Calculated properties

PBE0 predicts that Cu$_{2}$SSe$_{3}$SiZn (space group Cm) ((001) in-plane biaxial strain of +0.8%) has a computed bandgap of 2.40 eV. DFT-HSE06 predicts that Br$_{6}$MgSn (space group R-3) ((0001) in-plane biaxial strain of -3%) has a computed bandgap of 2.35 eV. DFT-HSE06 gives Br$_{4}$Cl$_{2}$NaTeTl (space group C2) (lattice fixed to that of KNaTeBr$_{4}$Cl$_{2}$) a computed bandgap of 2.82 eV. revM11 predicts that magnesium pyrovanadate (space group C2/m) ((100) in-plane biaxial strain of -0.5%) has a computed bandgap of 9.67 eV. rev-vdW-DF2 gives Br$_{2}$NbSe$_{2}$ (space group P-1) a computed bandgap of 0.95 eV. DFT (LDA) gives Si2Te3S (space group C2) a computed bandgap of 0.78 eV. revPBE0 gives GaN$_{4}$Sc$_{3}$ (space group Pmmm) a computed bandgap of 2.37 eV. rVV10 predicts that mercury(II) cyanamide (space group P2$_{1}$/c) (uniaxially strained by +2.4% along [001], zero transverse strain) has a computed bandgap of 1.61 eV. DFT-HSE06 gives cadmium silicon arsenide (space group I-42d) (lattice fixed to that of ZnSiAs$_{2}$) a computed bandgap of 1.92 eV. In the lab, unstrained CdSiAs2 (chalcopyrite, I-42d) shows a band gap of 1.6 eV (298 K). r2SCAN+SOC gives Ba$_{3}$Lu$_{4}$O$_{9}$ (space group R32) ([11-20]–[1-100] shear strain: +5.4%) a computed bandgap of 3.41 eV. In the lab, unstrained Ba3Lu4O9 (R3) shows a band gap of 5.64 eV (powder, diffuse reflectance). DFT-HSE06 predicts that Cd$_{3}$MgS$_{2}$Te$_{2}$ (space group Pm) (lattice fixed to that of MgZn$_{3}$S$_{2}$Te$_{2}$) has a computed bandgap of 1.89 eV. DFT (LDA) gives dimolybdenum carbide (space group P-3m1) a computed bandgap of 0.00 eV. In the lab, MoC0.5 (alloy, β, hexagonal, P63/mmc) shows a band gap of 0 eV (a metal, no gap). B1WC predicts that AlInN$_{4}$Sc$_{2}$ (space group C2/m) (-1.6% strain applied along the [100] axis) has a computed bandgap of 2.70 eV. DFT-PBEsol gives Sc4IrPd3 (space group P4/mmm) a computed bandgap of 0.00 eV. DFT-PBEsol gives Al$_{3}$SnTa$_{2}$ (space group Fmmm) a computed bandgap of 0.00 eV. WC gives Ag$_{2}$AlLi (space group Fm-3m) (lattice fixed to that of YAg$_{2}$Al) a computed bandgap of 0.00 eV. TM predicts that HLuSe (space group P-6m2) (remark: doubtful: the cell isn't fully relaxed) has a computed bandgap of 1.57 eV. DFT-HSE06 predicts that AlAs$_{3}$GaIn$_{2}$P (space group Pmm2) has a computed bandgap of 1.24 eV. DFT-HSE06 predicts that Cu$_{2}$Pt$_{3}$ (space group R-3m) (at 4 gigapascals) has a computed bandgap of 0.00 eV. B3LYP predicts that In$_{2}$MgO$_{6}$Si (space group R3) has a computed bandgap of 4.39 eV. r2SCAN0 predicts that barium arsenide (space group P-3m1) (remark: doubtful) has a computed bandgap of 1.60 eV. DFT-HSE06 gives Al$_{2}$C$_{4}$Nb$_{3}$Ti$_{3}$ (space group P-3m1) a computed bandgap of 0.00 eV. DFT-r2SCAN gives FrCs4HBr4 (space group I4/m) (+3% uniaxial strain along [100]) a computed bandgap of 3.27 eV. TM predicts that Cd$_{2}$Rb$_{2}$S$_{4}$Sr (space group C2/m) ((001)-plane biaxial strain: +2%, cell clamped out of plane) has a computed bandgap of 1.73 eV. HSE12 predicts that PdIn2 (space group I4/mcm) has a computed bandgap of 0.00 eV. HSE06+D3(BJ) predicts that magnesium metagermanate (space group Pmma) has a computed bandgap of 3.65 eV. In the lab, MgGeO3 (Pbca) shows an optical gap of 5.68 eV (polycrystal, 295 K, diffuse reflectance). r2SCAN+SOC predicts that CaO$_{2}$Pb (space group Pnma) (at 8 gigapascals) has a computed bandgap of 2.28 eV. AM05 predicts that dinickel boride (space group I4/mcm) (at 6 gigapascals) has a computed bandgap of 0.00 eV. When Ni2B (I4/mcm) at ambient pressure is measured, the band gap is 0 eV (metallic, no gap). ωB97X predicts that AsCuNa$_{5}$Sb (space group R3m) has a computed bandgap of 4.87 eV. DFT-HSE06 predicts that Ca4As2HI (space group R-3m) has a computed bandgap of 2.21 eV. HSEsol gives YScCu2Ga2 (space group P-3m1) (at 3 GPa) a computed bandgap of 0.00 eV. HSE06+D3(BJ) predicts that Mo3S3Se2Te (space group Cm) (+1.5% biaxial strain in the (001) plane) has a computed bandgap of 1.05 eV.